| formula | symmetry | theory | mean atomic volume [Å³ per atom] | expt. |
|---|---|---|---|---|
| hcp Tc | P6₃/mmc, #194 | DFT (PBE) | 14.3 | volume 14.30 Å³/atom (diffraction) |
| zinc-blende GaSb | F-43m | DFT (PBEsol) | 28.5 | - |